Calculated properties

Calculations on CaScO2 (space group Fd-3m) with DFT (r2SCAN) yield a smallest principal value of ħω_p of 4.56 eV, a middle principal plasma frequency normalised by the highest of 1, an integrated solar absorptance A_sol of an optically flat surface of 26 %, a visible light transmission (VLT) at 10 nm film thickness of 89 %, a localised surface plasmon Q factor (−ε1/ε2) for 633 nm light of 4.10 and a R(633 nm) of 83 %.
With DFT (r2SCAN), we obtain for Li4Al2Ti5Nb4O25 (space group P1) a mass per unit volume of 3.90 g/cm^3.
With Boltzmann equation in r²SCAN+U, we obtain for NiMn(BO3)2 (space group R-3) (temperature: 300) (remark: without scattering by spins) an average lattice thermal conductivity at 300 K (r2SCAN+U) of 23.9 W m⁻¹ K⁻¹, a r2SCAN+U BTE phonon thermal conductivity κph in the direction of poorest heat conduction at 300 K of 18.76 W m⁻¹ K⁻¹ and a κ_lat anisotropy ratio (max/min) at 300 K from BTE calculations using r2SCAN with a Hubbard U correction of 1.41.
With r²SCAN+U, we obtain for Ba2CuWO6 (space group I4/mmm, tetragonal) an ω_max(Γ) without LO-TO splitting of 827 cm-1, a relative contribution of the strongest band to the total infrared intensity of 29 %, a maximum IR mode intensity of 3182 km/mol per formula unit and a volume-normalised total infrared band strength of 81.29 km/mol per Å³. When Ba2CuWO6 (I4/m) is measured, the highest zone-centre phonon is 836.5 cm⁻¹ (polycrystal, 295 K, Raman).
With r²SCAN+U+rVV10, we obtain for KCoO2 (space group P4/nmm, tetragonal) a formation energy per atom of -1.42 eV/atom.
Calculations on Cu2ZnTiTe4 (space group P-42m, tetragonal) (temperature: 900, bands: hse06, carriers: holes, doping: 19) with phonons at Γ and the response to a field (r²SCAN) yield a low-frequency dielectric constant used as input to AMSET of 9.2 and an effective phonon energy for polar optical scattering of 19 meV.
Calculations on wurtzite AlAs (space group P63mc, hexagonal) (carriers: holes) with full matrix elements in PBEsol, on HSE06's bands yield a μh from full matrix elements of 250 cm2/V·s.
Calculations on AlB2 (space group P6/mmm, hexagonal) with DFT (PBEsol) yield a volume of 8.5 Å³/atom.
With r²SCAN+rVV10, we obtain for the (10-17) surface of Mg4Se3S (space group R3m) a surface formation energy of 0.69 J m-2.
Calculations on the Sc4Se3S(10-12) surface (space group P-3m1, trigonal) with DFT (r2SCAN) yield a surface formation energy of 0.98 J m-2.
With DFT (r2SCAN), we obtain for In3SnSe4 (space group Pm-3m) a formation energy per atom of -0.51 eV/atom.
Calculations on Ba4Al6O13 (space group C2, monoclinic) with an optimally tuned hybrid with spin-orbit coupling yield a computed band gap of 6.02 eV.
With DFT (r2SCAN), we obtain for BaS8 (space group P2/c, monoclinic) a frequency of the softest of the zone-centre optic and cell-doubling modes calculated with r2SCAN of 14 cm-1.
Calculations on the (210) surface of Mg6PdO8 (space group Fm-3m) with DFT (r2SCAN) (remark: may be polar) yield a surface formation energy of 1.95 J m-2.
With DFT (r2SCAN), we obtain for YW2O6 (space group Pmc21, orthorhombic) a width of the transparency window above the lowest plasmon of 1.76 eV, an energy width of the hyperbolic regime of 0.36 eV, a C* value in CIELAB colour space of 24, a lightness in CIE L*a*b* colour space of 88, an a* (redness/greenness) of -7 and a CIE b* of 23.
Calculations on the LuCu6Ta7O22(11-20) surface (space group R-3, rhombohedral) with DFT (r2SCAN) yield a surface formation energy of 1.04 J m-2.